PBE+D3(BJ) gives trigonal In₄Ga₄SSe₇ (P3m1) (+1.5% biaxial (0001) strain at constant perpendicular cell length) a calculated Eg^dir of 0.284 eV. PBEsol gives zinc-blende AlP (F-43m) (-2% biaxial strain in the (110) plane) (remark: without LO-TO splitting) a highest phonon wavenumber at q = 0 (without LO–TO splitting) of 451 cm^-1. When unstrained AlP (zincblende, F-43m) is measured, the zone-centre TO phonon is 54.5 meV. optB88-vdW gives MgZn3Te4 (P3m1) an orientationally averaged effective hole mass (harmonic average) of 0.233 m_0. SevenNet-l3i5 (machine-learned potential) predicts that tetragonal indium aluminum oxide InAlO₃ (I4/mcm) has a lowest Γ-point phonon frequency excluding acoustic modes (imaginary reported as negative) of -261.9 cm^-1. r²SCAN+rVV10 gives monoclinic LiNbO₃ (LN) (C2/m) a volume of 11.8 Å^3/atom. When LiNbO3 (R3c) is measured, the volume is 10.62 Å³/atom (293 K, diffraction). SevenNet-l3i5 (machine-learned potential) gives monoclinic Zn₆WTeN₈ (Pm) (under uniaxial strain of -1.2% in the [001] direction) a volume of 12.8 Å^3/atom. PBE gives 3C-silicon carbide (F4̄3m) (-1% biaxial strain parallel to (111)) a total (electronic + ionic) dielectric constant of 10.3. In the lab, unstrained SiC (3C, F-43m) shows a static permittivity of 9.7 (300 K). WC gives monoclinic tantalum niobium nitride TaNbN₂ (C2) (under uniaxial strain of -2.4% in the [100] direction) a calculated E_gap of 0.36 eV.